With LDA, we obtain for MgCd4Se5 (space group I-4) a calculated band gap of 0.96 eV. With LDA, we obtain for tetragonal HgCdSSe (space group #119) an energy of formation of -0.42 eV per atom. Calculations on HgSn2Se3 (space group I4/mmm) with SCAN yield a reflectance at 589 nm of 56.09 %, a refractive index at 589 nm of 3.688, an extinction coefficient at 589 nm of 3.409, a refractive index at 193 nm of 1.009 and an extinction coefficient at 193 nm of 1.583. Calculations on tetragonal platinum(IV) fluoride (space group #109) ([110] axis strained uniaxially by -0.75%) with PET-OMAD-S (machine-learned potential) yield a volume of 12.9 Å³ per atom. In experiments on unstrained PtF4 (Fdd2), the volume is 12.71 Å³/atom (293 K, diffraction).